Computed values

Within PBE+D3, cotunnite-type barium chloride (remark: doubtful: it includes the strain energy of another functional's geometry) is found to have a formation energy per atom of -2.69 eV/atom. When it is measured, the formation enthalpy is -858.5 kJ/mol (298 K, experimental value from the JANAF tables). Within DFT-PBEsol, YSc2InN4 (I4/mmm) (remark: doubtful) is found to have a total (electronic + ionic) dielectric constant of 118.9. The (010) surface of Mg4ZnO5 (Immm) (6.3 Å film) was studied in DFT-PBEsol, where its E_vac − E_CBM equals 2.25 eV. an α-cristobalite germanium dioxide(001) slab (P41212, no. 92) (film thickness 7.3 Å) was studied in HSE03, where its calculated band gap equals 3.50 eV. In experiments on bulk GeO2 (rutile, P42/mnm), the band gap is 4.68 eV.